DFT results

rhombohedral Al1 Ga1 O3 in #161, biaxially strained by +1.5% in the (10-10) plane, cell otherwise fixed by PBE0@PBE => computed min. direct gap 6.145 eV; vs observed: Al1 Ga1 O3 (alloy, R-3c): band gap 6.45 eV (film, XPS energy-loss onset)
SnGeSi2O8 in P1, +0.75% uniaxial strain along [001] by PBE (remark: doubtful) => harmonic mean of the directional hole effective masses 5.859 m₀
rhombohedral In1 N2 Sc1 in #166, under uniaxial strain of -4.5% in the [0001] direction by r2SCAN (remark: without LO-TO splitting) => ω_max(Γ) 615 cm-1
trigonal Ga4 S1 Se2 Te1 in #156, ε_biax = -3% in the (0001) plane by LDA => energy difference ΔE with respect to the unstrained lattice 16.43 meV atom⁻¹, average in-plane stress (σxx + σyy)/2 (tensile > 0) -3.800 GPa
Bi3 Sb1 Te6, sheet, biaxially strained in plane by +3% by HSE06 => computed VBM–CBM gap 1.01 eV
rhombohedral Co3 Li4 Mn1 O8 in #166 by PBE => atomic volume 8.3 Å3/atom
Mg2SnGeO6 in R3, -2% biaxial strain in the (11-20) plane by PBE+D3(BJ) (remark: doubtful) => harmonic mean of the directional hole effective masses 2.023 m₀
Zn5SSe2Te2 in R3m by HSE06 => computed min. direct gap 1.413 eV